Calculated properties

| formula | space group | case | experimental value | method | remark | volume [Å³ per atom] |
|---|---|---|---|---|---|---|
| orthorhombic MnCoBi3 | Cmmm | - | - | rev-vdW-DF2 | - | 23.5 |
| tetragonal Zn3Se2Te | I-4m2 | [100] axis strained uniaxially by +3% | - | PET-MAD-S 1.6 (machine-learned potential) | - | 24.9 |
| CsSrH3 | Pm-3m | -1% uniaxial strain along [001] | - | PET-OMat-S (machine-learned potential) | - | 23.2 |
| monoclinic RbLiTeBr4Cl2 | C2 | - | - | MACE-MPA-0+D3(BJ) (machine-learned potential) | - | 33.6 |
| rhombohedral LaLuAg2O6 | R32 | - | - | PBEsol | - | 12.7 |
| orthorhombic ordered Cs0.5Na2.5As | Immm | - | - | WC | - | 32.7 |
| rhombohedral Rb2InBiCl6 | R3 | - | - | MACE-MPA-0 (machine-learned potential) | - | 37.4 |
| nickel | - | ε_biax = +1% in the (110) plane | unstrained Ni (Fm-3m): volume 10.94 Å³/atom (diffraction) | SevenNet-0 (machine-learned potential) | - | 10.9 |
| orthorhombic C4H6S2 | Fdd2 | - | - | r2SCAN+D3(BJ) | - | 12.4 |
| rhombohedral Ga2Al5As2Sb5 | R3m | - | - | PET-OMat-S (machine-learned potential) | - | 28.2 |
| zinc oxide | - | ε_biax = +2.4% in the (10-10) plane | unstrained ZnO (P63mc): volume 11.90 Å³/atom (293 K, diffraction) | PBEsol | - | 12.0 |
| RbMgInTe2 | Cmme | - | - | r2SCAN | - | 41.3 |
| orthorhombic MoRuCo | Amm2 | ε_biax = +1% in the (001) plane | - | MACE-MPA-0 (machine-learned potential) | - | 13.5 |
| orthorhombic CBTS | I222 | under an applied pressure of 2 GPa | - | r2SCAN | - | 23.0 |
| monoclinic C3HClTe3 | P2_1/c | under an applied pressure of 6 GPa | - | rVV10 | - | 18.8 |
| orthorhombic gallium arsenide | Cmcm | - | GaAs (F-43m): volume 22.59 Å³/atom (diffraction) | PET-MAD-S 1.6 (machine-learned potential) | doubtful | 19.4 |
| orthorhombic ScNi2Pt2Au | Imm2 | ε_biax = +2.4% in the (001) plane | - | r2SCAN | - | 15.3 |
| Mo2NbW8 | C2/m | at 6 GPa | - | PBEsol | - | 15.5 |
| YGaI2Cl2 | P-1 | +1% biaxial strain in the (001) plane | - | rVV10 | - | 35.5 |
| rhombohedral scandium aluminate | R-3c | - | ScAlO3 (Pnma): volume 9.30 Å³/atom (283 K, diffraction) | r2SCAN | - | 9.4 |
| tetragonal BaMgNi5P2 | P4/mmm | - | - | r2SCAN | - | 15.5 |
| niobium | - | ε_biax = -0.8% in the (110) plane | unstrained Nb (Im-3m): volume 18.56 Å³/atom (diffraction) | PBEsol | - | 17.4 |
| monoclinic ordered RbAuSe0.5S2.5 | C2 | - | - | r2SCAN | - | 28.8 |
| FeNi3S4 | P-43m | - | - | PET-OMat-S (machine-learned potential) | - | 16.9 |